{"formula": "Cu2CdSiSe4", "sg": "I-42m", "xc": "r2SCAN+rVV10", "G [GPa]": 26, "Young's modulus of elasticity [GPa]": 69}
{"formula": "ordered Cd0.25Zn0.75S", "sg": "#215", "xc": "Slack's formula on r2SCAN's elastic constants", "lattice thermal conductivity at 300 K from the Slack model [W m⁻¹ K⁻¹]": 3.02}
{"formula": "SrZnOTe", "sg": "#63", "xc": "r2SCAN meta-GGA", "net magnetization [μB per atom]": 0.00}
{"formula": "ordered Mg0.8Zn0.2O", "sg": "#12", "xc": "Boltzmann equation in r2SCAN+rVV10", "proportion of κ_L due to wave-like phonon tunnelling at 300 K (Boltzmann equation, r2SCAN) [%]": 4.23, "ratio of maximum to minimum directional lattice thermal conductivity at 300 K from the Boltzmann transport equation with the r2SCAN functional": 1.87, "lattice thermal conductivity along the least conductive direction at 300 K (BTE, r2SCAN) [W m⁻¹ K⁻¹]": 12.31, "average phonon linewidth-to-frequency ratio at 300 K from the Boltzmann transport equation with r2SCAN [%]": 1.32, "average lattice thermal conductivity at 300 K (r2SCAN+rVV10) [W m⁻¹ K⁻¹]": 17.5}
{"formula": "PbSn(BO3)2", "sg": "R-3", "xc": "HSE06 hybrid DFT", "calculated smallest valence-to-conduction band separation at the same k-point [eV]": 5.62, "calculated band gap with SOC [eV]": 4.81, "ρ_calc [g/cm^3]": 6.05, "formation energy with respect to competing phases [meV/atom]": 0}
{"formula": "Pt3Cd2In2", "sg": "R-3m", "xc": "r2SCAN meta-GGA", "incompressibility [GPa]": 129}
{"formula": "Cd5Te4Se", "sg": "P3m1", "xc": "r2SCAN+rVV10, without spin-orbit coupling, at 300 K", "electron effective mass for density of states calculations [m₀]": 0.13, "valence-band DOS effective mass [m₀]": 1.27}
{"formula": "Sc2Ti2N3", "sg": "#12", "xc": "r2SCAN, at 300 K with vibrations", "V(300 K) from r2SCAN with phonon contributions [Å^3/atom]": 12.11}
{"formula": "BaLa2PdO5", "sg": "#127", "xc": "r2SCAN meta-GGA", "ρ_calc [g/cm^3]": 7.09, "formation energy with respect to competing phases [meV/atom]": -27, "energy of cohesion [eV/atom]": 6.03}
{"formula": "Sc3PtSi3 (1 0 2) surface", "sg": "#62", "xc": "r2SCAN meta-GGA", "surface energy [J/m²]": 1.66}
{"formula": "D019 ZrNi3", "xc": "r2SCAN meta-GGA", "cell volume per atom [Å^3/atom]": 12.8, "observed": "volume 13.13 Å³/atom (diffraction)"}
{"formula": "Ta7W5 (2 0 1) surface", "sg": "#65", "xc": "r2SCAN meta-GGA", "work function [eV]": 4.84}
{"formula": "NaMg2Al6VSi6O19(BO3)3(OH)3", "sg": "Cm", "xc": "r2SCAN meta-GGA", "inverse absorption coefficient α⁻¹ at 30.4 nm from time-dependent density functional theory [nm]": 21.6, "inverse absorption coefficient α⁻¹ at 58.4 nm from time-dependent density functional theory [nm]": 6.1, "TD-DFT reflectivity R at λ = 30.4 nm [%]": 0.74, "TD-DFT reflectivity R at λ = 58.4 nm [%]": 16.2}
{"formula": "DyICl2", "sg": "#12", "xc": "r2SCAN+rVV10", "formation energy [eV/atom]": -2.32}
{"formula": "ThB4O8", "sg": "#15", "xc": "HSE06 hybrid DFT", "net magnetization [μB per atom]": 0.00}
{"formula": "NdNiGe2 (1 3 1) surface", "sg": "#63", "case": "no spin", "xc": "r2SCAN meta-GGA", "work function [eV]": 3.92}
{"formula": "GaHf3N2", "sg": "#194", "xc": "r2SCAN meta-GGA", "imaginary part of the interband dielectric function averaged over 800–2500 nm": 39.6, "average C_abs/V of a small sphere in water (λ = 700–1350 nm) [μm² per μm³]": 4.2, "average C_abs/V of a small sphere in water (λ = 400–700 nm) [μm² per μm³]": 15.5}
{"formula": "Ba2SeO5", "sg": "#62", "xc": "r2SCAN with independent particles and HSE06's gap, where absorption reaches 1 per μm", "remark": "0.76 eV above the gap", "photon energy at α = 1 × 10⁴ cm⁻¹ [eV]": 5.60}
{"formula": "LiAlSe2", "sg": "#33", "xc": "phonons at Γ and the response to a field (r2SCAN)", "DC dielectric constant specified in the AMSET settings": 6.9, "effective polar phonon frequency in energy units [meV]": 48}
{"formula": "Ra3Y4O9", "sg": "#155", "xc": "r2SCAN meta-GGA", "optical dielectric constant calculated with r2SCAN": 4.00}
{"formula": "Mn5Sn7 (1 0 0) surface", "sg": "#107", "xc": "r2SCAN meta-GGA", "surface energy [J/m²]": 0.74}
{"formula": "Na3YSi6O15", "sg": "C2/m", "xc": "Boltzmann equation in r2SCAN", "proportion of κ_L due to wave-like phonon tunnelling at 300 K (Boltzmann equation, r2SCAN) [%]": 23.70, "average phonon linewidth-to-frequency ratio at 300 K from the Boltzmann transport equation with r2SCAN [%]": 2.82}
{"formula": "Ag2CdZn3Ga2Se8", "sg": "#1", "xc": "r2SCAN meta-GGA", "G [GPa]": 21, "Young's modulus of elasticity [GPa]": 58}
{"formula": "TlBS2", "sg": "#167", "xc": "HSE06 hybrid DFT", "calculated smallest valence-to-conduction band separation at the same k-point [eV]": 2.70, "calculated band gap with SOC [eV]": 2.43}
{"formula": "Sc3ZrO", "sg": "Cm", "xc": "r2SCAN meta-GGA", "incompressibility [GPa]": 90}
{"formula": "Zr3VFe8 (10-11) surface", "sg": "#160", "xc": "r2SCAN meta-GGA", "surface energy [J/m²]": 2.37}
{"formula": "wurtzite ZnTe", "xc": "r2SCAN+rVV10", "ρ_calc [g/cm^3]": 5.70, "formation energy with respect to competing phases [meV/atom]": 6, "energy of cohesion [eV/atom]": 2.62, "observed": "ZnTe (F-43m): cohesive energy 106.3 kcal/mol; ZnTe (zincblende, F-43m): density 5.64 g/cm³"}
{"formula": "LaHgSn2 (1 1 2) surface", "sg": "#123", "xc": "r2SCAN meta-GGA", "surface energy [J/m²]": 0.60}
{"formula": "ThCu4Al8", "sg": "#139", "xc": "r2SCAN meta-GGA", "spin polarization P of the electric current (P < 0 for minority spin) [%]": 0.00, "minimum directional plasma frequency [eV]": 4.22, "maximum directional plasma frequency ω_p,max [eV]": 4.40, "resistivity–mean free path product [10⁻¹⁶ Ω m²]": 15.9, "best-axis ρλ product [10⁻¹⁶ Ω m²]": 14.3, "resistivity scaling figure of merit ρ_0 × λ (worst axis) [10⁻¹⁶ Ω m²]": 16.9}
{"formula": "beta-KSiH3", "sg": "#62", "xc": "perturbation theory (r2SCAN)", "electronic dielectric constant supplied to AMSET": 3.8}
{"formula": "orthorhombic MnNiGe", "xc": "r2SCAN+DMFT at 600 K with a fixed double counting, paramagnetic, with an assumed rate for phonons", "DMFT resistivity at 600 K [μΩ-cm]": 191, "paramagnetic DMFT Seebeck coefficient at 600 K [uV/K]": 3}
{"formula": "L12 TaRh3 (2 1 1) surface", "sg": "#221", "xc": "r2SCAN meta-GGA", "surface energy [J/m²]": 2.94}